VSnSe4 (P2/m), two-dimensional structure, 1 monolayer
functional: LDA
calculated band gap: 0.00 eV

α-quartz silicon(IV) oxide(0001) surface, film thickness 9.1 Å
functional: HSE06
calculated band gap: 5.46 eV
experiment: bulk SiO2 (quartz, P3121): band gap 9.0 eV (approximate)

SnSiO4 (Cmmm)
functional: PBE
calculated band gap: 2.17 eV

WMoSe4 (Pmmn), two-dimensional structure, 3L
functional: r²SCAN+rVV10
calculated band gap: 1.10 eV
experiment: Mo0.5W0.5Se2 (monolayer, P63/mmc): optical gap 1.63 eV (monolayer, 12 K, photoluminescence)